First-principles data

At the GGA-PBE level, ordered BaTi0.5Zr0.5O3 (space group No. 123) (in the Ba2HfZrO6 lattice) shows a calculated lowest direct bandgap of 1.949 eV. At the revPBE level, FeCo2Te4 (space group No. 12) shows a magnetization M of 0.2 Bohr magnetons per atom. At the GGA-PBE level, a two-dimensional crystal of SbNbC2 (εyy = +2.4%, other strain components zero, y in-plane and ⊥ shortest lattice vector) shows a calculated lowest direct bandgap of 1.654 eV. According to WC, ordered PbTe0.5S0.5 (space group No. 74) (remark: doubtful) has a N(E) within ~0.2 eV of EF of 0.224 states/eV per atom. At the r2SCAN meta-GGA level, rock salt ZrN (+1.2% (001) biaxial strain) (remark: without LO-TO splitting) shows a highest optical phonon frequency at Γ of 498 1/cm. At the SevenNet-l3i5 (machine-learned potential) level, BaMn2Bi2 (space group No. 139) (biaxially strained by +3.6% in the (100) plane, cell otherwise fixed) shows a strain energy of 16.91 meV/atom and an average in-plane stress (tensile positive) of 2.467 GPa. According to GGA-PBE, Pb2TiSnO6 (space group No. 123) (P4/mmm-type order, 33% pairs of dissimilar atoms) has a cell volume per atom of 13 Å3/atom. According to SevenNet-l3i5+D3(BJ) (machine-learned potential), ordered Hf0.5Ti0.5Cl4 (space group No. 3) has a Hill-averaged shear modulus GH of 7.88 GPa, a VRH Young's modulus of 19.82 GPa and a VRH Poisson's ratio of 0.259. At the HSE06@PBE level, β-Y2Si2O7 (-1% (100) biaxial strain) shows a calculated VBM–CBM gap of 6.6 eV. According to SevenNet-l3i5 (machine-learned potential), Bi2CS (space group No. 8) (remark: doubtful: this method may have relaxed the cell to another structure than the given one) has a cell volume per atom of 21 Å3/atom. At the r2SCAN meta-GGA level, Co3PdSi4 (space group No. 146) (uniaxial strain ∥ [0001]: +0.5%) shows a N(E) within ~0.2 eV of EF of 0.412 states/eV per atom, a strain energy of 0.255 meV/atom and a uniaxial stress σ (positive in tension) of 1.323 GPa. At the GGA-PBEsol level, Mo3Pd (space group No. 221) shows a VRH Poisson's ratio of 0.321, a longitudinal sound velocity vl (polycrystalline) of 6.155 km/s, a shear sound speed (polycrystalline) of 3.162 km/s and an elastic Debye temperature θD of 427.5 K. At the CHGNet 0.3.0 (machine-learned potential) level, B2 RuAl (space group Pm-3m) (-1% biaxial strain in the (111) plane) shows a cell volume per atom of 13 Å3/atom. Measurements on unstrained RuAl (Pm-3m) find a volume of 13.39 Å³/atom (diffraction). According to GGA-PBE, CaF2-type NiSi2 (sheared by +0.75% between the [001] and [110] axes) has a N(E) within ~0.2 eV of EF of 0.304 states/eV per atom, an average Fermi velocity of 6.832 10⁵ m/s, a strain energy of 0.170 meV/atom and a shear stress component of 0.553 GPa. According to PET-OMat-S (machine-learned potential), Sr4SbNbS8 (space group C2/m) has a formation energy from the elements of -1.3 eV/atom. According to GGA-PBE, FeCoB2 (space group No. 38) (uniaxial strain ∥ [100]: +2%) has a distance from boron to the furthest atom in its first coordination sphere of 1.858 Å and an average strain perpendicular to the loading direction of -0.796 %.